Computed values

compound	space group	method	remark	ΔE<sub>f</sub> [eV per atom]	expt.
hexagonal Mg<sub>3</sub>La<sub>3</sub>PdIn<sub>2</sub>	P-62m	r²SCAN+SOC	doubtful: it includes the strain energy of another functional's geometry	-0.6	-
monoclinic Cr<sub>2</sub>Ta<sub>2</sub>C<sub>3</sub>	C2/m	BEEF-vdW	doubtful: it includes the strain energy of another functional's geometry	-0.4	-
CaZn2GaSi	I-4m2	PBEsol	-	-0.3	-
monoclinic ordered W<sub>0.5</sub>Mo<sub>0.5</sub>VSe<sub>4</sub>	Cm	rev-vdW-DF2	-	-0.7	-
trigonal K<sub>2</sub>CuIrH<sub>6</sub>	P-3m1	LDA	-	-0.4	-
monoclinic Ca<sub>2</sub>RuCuZn<sub>6</sub>	C2/m	PBEsol	-	-0.1	-
antifluorite Mg2Ge	Fm-3m	LDA	doubtful: it includes the strain energy of another functional's geometry	-0.3	formation enthalpy -0.3973 eV/atom (298 K, derived from thermodynamic data)
tetragonal UMn<sub>4</sub>P<sub>2</sub>	P4<sub>2</sub>/mnm	r2SCAN	doubtful: it includes the strain energy of another functional's geometry	-0.3	-
DyAlO3	Pnma	PBEsol	-	-3.3	formation enthalpy -1794.6 kJ/mol (perovskite, 298 K)
monoclinic ordered In<sub>0.125</sub>Ga<sub>0.875</sub>P<sub>0.625</sub>As<sub>0.375</sub>	Cm	HSE06	-	-0.5	-
MgLa3Y2	P4/mmm	MACE-MPA-0 (machine-learned potential)	-	0.0	-
orthorhombic HfTi<sub>2</sub>C	Cmmm	BLYP	doubtful: it includes the strain energy of another functional's geometry	-0.5	-
monoclinic LaY<sub>2</sub>Lu<sub>3</sub>N<sub>6</sub>	C2/m	PBEsol	-	-1.8	-
FeSn2	I4/mcm	SevenNet-l3i5 (machine-learned potential)	not the ground state	0.0	-
rhombohedral Sc<sub>2</sub>Pd<sub>4</sub>ZnIn	R-3m	HSE06	doubtful: it includes the strain energy of another functional's geometry	-1.0	-
triclinic MgTiO<sub>3</sub>	P-1	PBEsol	-	-2.9	MgTiO3 (R-3): formation enthalpy -1570 kJ/mol (298 K, Kubaschewski's thermochemical tables)
orthorhombic Nb<sub>4</sub>VRu<sub>3</sub>	Cmmm	MS-PBEl	doubtful: it includes the strain energy of another functional's geometry	-0.3	-
monoclinic Pt<sub>2</sub>Au<sub>3</sub>Ag<sub>2</sub>	C2/m	HSE06	doubtful: it includes the strain energy of another functional's geometry	0.0	-
RuCo5Al6	Cmmm	r2SCAN	-	-0.6	-
cubic Mg<sub>2</sub>NiAg	Fm-3m	r2SCAN	-	-0.1	-
Nb3Se2	I4/mmm	r2SCAN	doubtful: it includes the strain energy of another functional's geometry	-0.7	-
orthorhombic RuB<sub>2</sub>	-	r2SCAN	-	-0.3	-
monoclinic Co<sub>2</sub>Pt<sub>3</sub>Ni<sub>4</sub>	C2/m	HSE06	-	-0.3	-
trigonal Sc<sub>3</sub>RuPt<sub>2</sub>	P-3m1	GAM	doubtful: it includes the strain energy of another functional's geometry	-0.8	-
monoclinic Ti<sub>3</sub>Pd<sub>7</sub>	C2/m	r2SCAN	-	-0.6	-
trigonal Mg<sub>2</sub>LaAs<sub>2</sub>	P-3m1	LDA	doubtful: it includes the strain energy of another functional's geometry	-1.0	-
rhombohedral ordered Sb<sub>2</sub>S<sub>1.5</sub>Se<sub>0.5</sub>Te	R3m	r²SCAN+D3(BJ)	-	-0.2	-
tetragonal ordered FeS<sub>0.5</sub>Te<sub>0.125</sub>Se<sub>0.375</sub>	I4mm	r²SCAN-L	doubtful: it includes the strain energy of another functional's geometry	-0.3	-
monoclinic Zr<sub>4</sub>Zn<sub>2</sub>In<sub>5</sub>	P2/m	r2SCAN	-	-0.4	-
trigonal Ca<sub>2</sub>Ag<sub>6</sub>Zn	P-3m1	HSE06	doubtful: it includes the strain energy of another functional's geometry	-0.2	-
monoclinic ordered Na<sub>2</sub>Al<sub>0.5</sub>Ga<sub>0.5</sub>F<sub>5</sub>	C2/m	HSE06	-	-3.1	-
monoclinic ordered Cd<sub>0.5</sub>Hg<sub>0.375</sub>Zn<sub>0.125</sub>S	Pm	PBEsol	-	-0.5	-